DFT-PBE run on C3 N1 Zr4 in Pm3̄m finished: energy relative to the composition-weighted average of ZrN and ZrC in their Fm3̄m forms = -39.77 meV/atom
DFT (r2SCAN) run on Al1 Na1 Si1 in P4/nmm, substitutional germanium on the aluminum site, 1 of 8 replaced finished: ΔE_sub = 0.88 eV
DFT-PBEsol run on S4 Sn1 Sr2 in Ama2, substitutional chlorine on the sulfur site (5-fold site), Cl doping level: 6.25% finished: M_tot per cell = 0.999 μ_B, max. atomic spin moment ms = 0.254 μ_B
DFT (LDA) run on Pb6SeS2Te3 in Cm (remark: doubtful: it includes the strain energy of another functional's geometry) finished: energy relative to the composition-weighted average of Pb₂SeTe and Pb₂STe in their Cm forms = 5.441 meV/atom
DFT-PBE run on Hg1 Te1(101̄0) surface in P3₂21, t_film = 13.7 Å finished: theoretical bandgap = 0.72 eV; vs measured: bulk Hg1 Te1 (F-43m): band gap 0.0 eV (300 K)
rSCAN run on ordered Si₀.₅Sn₀.₅(0 0 1) surface in Pmma, H-terminated 12.2 Å slab (remark: doubtful: it includes the strain energy of another functional's geometry) finished: E_surf with the bulk solid and H₂ molecules as reference states = 0.854 J/m2
rSCAN run on GaAlPAs in Pmm2, In substituting for Ga, 1 in 8 (remark: doubtful: it includes the strain energy of another functional's geometry) finished: ΔE_sub = 0.33 eV
LAK run on ordered In₀.₅Ga₀.₅Sb(112̄0) surface in P3m1, t_film = 9.1 Å finished: IP = 4.91 eV
DFT (LDA) run on ordered AlP₀.₅As₀.₅ in P4̄m2, substitutional titanium on the aluminum site (next to 4 P), 1 of 16 replaced (remark: doubtful: it includes the strain energy of another functional's geometry) finished: ΔE_sub = 1.12 eV
DFT (r2SCAN) run on Fe5Pt3Ni4 in Pm (remark: doubtful: it includes the strain energy of another functional's geometry) finished: formation energy from the elements = -0.19 eV/atom
DFT (LDA) run on zincblende CdS in F4̄3m (remark: doubtful: it includes the strain energy of another functional's geometry) finished: formation energy from the elements = -0.68 eV/atom; vs measured: formation enthalpy -148 kJ/mol (give or take 0.022, at 298 K, by oxide melt solution calorimetry)
DFT (r2SCAN) run on PdSn4 in Ccce, (001) surface, 9.8 Å film finished: work function Φ = 4.43 eV
DFT-PBEsol run on C40 TaSi2 in P6422, (0001) surface, 4.4 Å film finished: work function Φ = 4.42 eV; vs measured: TaSi2 (P6222): work function 4.71 eV (298 K)
optB88-vdW run on Ge2 Ni2 Sr1 in I4/mmm finished: theoretical bandgap = 0.00 eV; vs measured: band gap 0 eV (ThCr2Si2 type, a metal, no gap)
DFT-PBEsol run on ZnGeN2 in P21/c, (010) surface, 15.9 Å film finished: IP = 5.87 eV
PBE+D3(BJ) run on La1 Mg4 Si3 in P4/mmm, substitutional antimony on the silicon site (8-fold site), 1 of 12 replaced finished: electronic density of states near the Fermi level (within about 0.4 eV) = 0.304 states/eV per atom